DFT results

* Ti2Ta2Ru5Ni (P4mm): PET-OMat-S (machine-learned potential) lowest Γ-point phonon frequency excluding acoustic modes (imaginary reported as negative) 51.97 cm^-1
* sphalerite-type CdTe, +0.75% isotropic strain within the (001) plane: PBEsol+D3 (remark: without LO-TO splitting) highest-frequency Γ mode without LO–TO splitting 149 cm^-1; vs lab value: unstrained CdTe (F-43m): highest zone-centre phonon = 141 cm⁻¹ (Raman scattering)
* Ba$_{3}$Ti$_{2}$O$_{7}$ (Fmm2, No. 42): r2SCAN+rVV10 average electron effective mass 0.89 m₀
* Na$_{2}$Sr$_{2}$CS (P$\bar{6}$, No. 174), uniaxial strain ∥ [0001]: -1.5%: DFT-PBEsol strain energy 1.026 meV/atom, uniaxial stress (+ tensile, − compressive) -1.000 GPa
* HfNiGe (F$\bar{4}$3m, No. 216), -2% isotropic strain within the (001) plane: MACE-MPA-0+D3(BJ) (machine-learned potential) strain energy 11.30 meV/atom, average in-plane stress (tensile positive) -5.695 GPa
* Rb$_{2}$SbBr$_{6}$ (Fm$\bar{3}$m, No. 225): MACE-MPA-0 (machine-learned potential) atomic volume 37.7 Å^3/atom; vs lab value: Rb2SbBr6 (I41/amd): volume = 34.54 Å³/atom (diffraction)
* RuLiGa$_{2}$ (Fm$\bar{3}$m, No. 225): DFT-PBEsol mass per unit volume 7.673 g/cm3, average nearest-neighbor distance 2.591 Å, a-axis length 5.983 Å, average distance from the Li site to its 8 nearest neighbors 2.591 Å; vs lab value: a = 6.077 Å (diffraction)
* SnSi$_{5}$C$_{6}$ (P3m1, No. 156), uniaxial strain ∥ [11$\bar{2}$0]: -3%: HSE06@PBE computed energy band gap 1.15 eV
* NaLaVO$_{4}$ (I4mm, No. 107), FM: revPBE atomic volume 13.0 Å^3/atom
* Pt2Ir2GeSi3 (Pm), on the lattice of Pt2Ni2GeSi3: SCAN computed energy band gap 0.00 eV
* HfZrTi$_{2}$O$_{8}$ (C222, No. 21), uniaxial strain ∥ [010]: +3%: DFT-PBE atomic volume 13.2 Å^3/atom
* Au (Fm-3m): DFT-r2SCAN mass per unit volume 18.61 g/cm3, average nearest-neighbor distance 2.918 Å, a-axis length 4.127 Å, average distance from the Au site to its 12 nearest neighbors 2.918 Å; vs lab value: density = 19.3 g/cm³ (native gold), a = 4.078 Å (fcc)